DFT-PBEsol run on 27R-carborundum, under biaxial strain of -2.4% in the (0001) plane finished: electron effective mass = 0.39 m₀ [lab value: unstrained SiC (α, P63mc): electron mass = 0.6 m_e (averaged effective mass)]
RPBE run on magnesium metasilicate (MgSiO3) (space group R3c, rhombohedral) finished: calculated smallest direct gap = 5.080 eV [lab value: MgSiO3 (enstatite, Pbca): band gap = 8.8 eV (300 K, normal-incidence specular reflectance)]
DFT-PBE run on titanium(IV) oxide-B, uniaxial strain ε = -1% along [010] finished: V/N = 12.2 Å^3/atom [lab value: unstrained TiO2 (P42/mnm): volume = 10.38 Å³/atom (diffraction)]
DFT-PBE run on Al10MoW (space group P312, trigonal) finished: a = 4.910 Å, c-axis lattice parameter = 8.882 Å, crystallographic density Dx = 4.921 g cm⁻³, nearest-neighbor distance averaged over all atoms = 2.753 Å, minimum distance from W to its nearest neighbors = 2.754 Å, maximum distance from W to its first-shell neighbors = 2.835 Å
revTPSS run on ReMo3S7Te (space group Cm, monoclinic), under biaxial strain of +2.25% in the (100) plane finished: electronic DOS in a window of about ±0.4 eV centered on the Fermi energy = 0.254 states/eV per atom
rSCAN run on RuV2CoO6 (space group R3, rhombohedral), under biaxial strain of -1% in the (0001) plane (remark: doubtful) finished: electronic DOS in a window of about ±0.2 eV centered on the Fermi energy = 0.418 states/eV per atom, spin polarization near the Fermi level = 99.91 %, maximum spin magnetic moment on a single atom = 2.521 μ_B
DFT-r2SCAN run on half-Heusler SnAuSc (space group F-43m, cubic) finished: V/N = 22.6 Å^3/atom [lab value: volume = 22.04 Å³/atom (diffraction)]
HSE06@PBE run on Zn2SSe (space group P-4m2, tetragonal) finished: calculated bandgap = 2.51 eV
DFT-PBEsol run on InGaNAs (space group P3m1) finished: electronic DOS in a window of about ±0.2 eV centered on the Fermi energy = 0.120 states/eV per atom
PET-MAD-S 1.6 (machine-learned potential) run on InGaN2 (space group R-3m, rhombohedral) finished: formation energy = -0.02 eV atom⁻¹
DFT-PBE run on Mn3CdSe4 (space group P3m1, trigonal), under biaxial strain of +2.4% in the (0001) plane finished: maximum spin magnetic moment on a single atom = 4.295 μ_B, E(ε) − E(0) = 7.005 meV per atom, average in-plane stress (σxx + σyy)/2 (tensile > 0) = 1.747 GPa
WC run on MnHgS2 (space group P3m1, trigonal) (remark: not the ground state) finished: maximum spin magnetic moment on a single atom = 4.131 μ_B